{"formula": "K4PbI6", "sg": "Pbam", "xc": "PBEsol", "volume [Å³/atom]": 40.4}
{"formula": "ordered MnS0.5Se0.5", "sg": "P-6m2", "case": "+1% uniaxial strain along [1-100]", "xc": "SevenNet-l3i5 (machine-learned potential)", "remark": "doubtful: it relaxed to a cell whose proportions differ from the given one's by over 8%", "energy relative to the unstrained cell [meV/atom]": 0.547, "uniaxial stress, positive in tension [GPa]": 0.973}
{"formula": "ScZr3Al12", "sg": "P4mm", "xc": "PBE", "density of states within about 0.4 eV of the Fermi level [states/eV per atom]": 0.289}
{"formula": "Ga2AlAs3", "sg": "Imm2", "case": "-0.8% uniaxial strain along [010]", "xc": "GFN1-xTB (tight binding)", "energy relative to the unstrained cell [meV/atom]": 0.371, "uniaxial stress, positive in tension [GPa]": -0.659}
{"formula": "In3P2As", "sg": "P3m1", "case": "-1.5% biaxial strain in the (0001) plane", "xc": "GFN1-xTB (tight binding)", "remark": "without LO-TO splitting", "top optical phonon [cm-1]": 342}
{"formula": "ZrMoPtSe6", "sg": "R3", "xc": "PBE", "net moment [μB/atom]": 0.00}
{"formula": "ordered GaP0.5As0.5", "sg": "P3m1", "xc": "PBE", "hole mass (harmonic mean over directions) [m_e]": 0.123}
{"formula": "Cs2Pb2Cl3Br3", "sg": "Pmmm", "case": "+0.8% uniaxial strain along [010]", "xc": "PBEsol", "longest distance from Cl to its first shell of neighbours [Å]": 2.793, "mean transverse strain [%]": -0.087}
{"formula": "Ru3CoNi4", "sg": "P2/m", "xc": "PBE", "net moment [μB/atom]": 0.39}
{"formula": "γ-InSe", "sg": "R3m", "xc": "PET-OMat-S+D3(BJ) (machine-learned potential)", "shear modulus (Hill average) [GPa]": 14.82, "Young's modulus (Hill average) [GPa]": 37.80, "elastic constant C11 [GPa]": 63.80, "elastic constant C12 [GPa]": 22.12, "elastic constant C13 [GPa]": 13.81, "elastic constant C33 [GPa]": 37.18, "lab value": "C33 = 36 GPa"}
{"formula": "Fe3Co2", "sg": "Fmmm", "case": "+2.25% biaxial strain in the (001) plane, other dimensions held", "xc": "LDA", "density of states within about 0.2 eV of the Fermi level [states/eV per atom]": 1.230, "spin polarisation near the Fermi level [%]": -45.44, "largest spin moment on one atom [μB]": 2.480}
{"formula": "Ti3W2Al11", "sg": "P4mm", "xc": "PET-MAD-S 1.6 (machine-learned potential)", "remark": "without LO-TO splitting", "top optical phonon [cm-1]": 382}
{"formula": "Th2Al", "sg": "I4/mcm", "xc": "r2SCAN", "density of states within about 0.2 eV of the Fermi level [states/eV per atom]": 0.926}
{"formula": "CoCu", "sg": "R-3m", "xc": "MACE-MPA-0 (machine-learned potential)", "volume [Å³/atom]": 11.4}
{"formula": "Cs2GeF6", "sg": "Fm-3m", "xc": "r²SCAN+D3(BJ)", "mean electron mass [m_e]": 0.62}
{"formula": "ordered Pb3P0.5As1.5", "sg": "R-3m", "xc": "PBEsol", "volume [Å³/atom]": 32.2}
{"formula": "KBiCl4", "case": "2D sheet, on the lattice of AgBiCl4", "xc": "PBEsol", "mean distance to the nearest neighbour [Å]": 2.732, "height between the outermost atoms [Å]": 3.292, "mean distance from the K site to its 6 nearest neighbours [Å]": 2.966}
{"formula": "Ir3CrO6", "sg": "Cmmm", "xc": "PBE+U", "net moment [μB/atom]": 0.00}
{"formula": "LiGaSiO4", "sg": "C2/m", "case": "at 12 GPa", "xc": "PBE0@PBE", "computed band gap [eV]": 6.91}
{"formula": "SrPbO3", "sg": "Pm-3m", "xc": "PBEsol", "lowest optical phonon at the zone centre (negative if imaginary) [cm⁻¹]": -108.4}
{"formula": "Sc2GeSiO7", "sg": "Cm", "xc": "r2SCAN", "volume [Å³/atom]": 12.0}
{"formula": "Cs2AgBiBr6", "sg": "P4/mmm", "case": "P4/mmm order with 67% unlike pairs", "xc": "PBE", "energy relative to the Fm-3m order [meV/atom]": 31.90}
{"formula": "InAlO3", "sg": "R3m", "xc": "MACE-MPA-0 (machine-learned potential)", "remark": "without LO-TO splitting", "top optical phonon [cm-1]": 620}
{"formula": "Sc2YInO6", "sg": "R3", "case": "+0.5% biaxial strain in the (0001) plane", "xc": "r2SCAN", "volume [Å³/atom]": 12.7}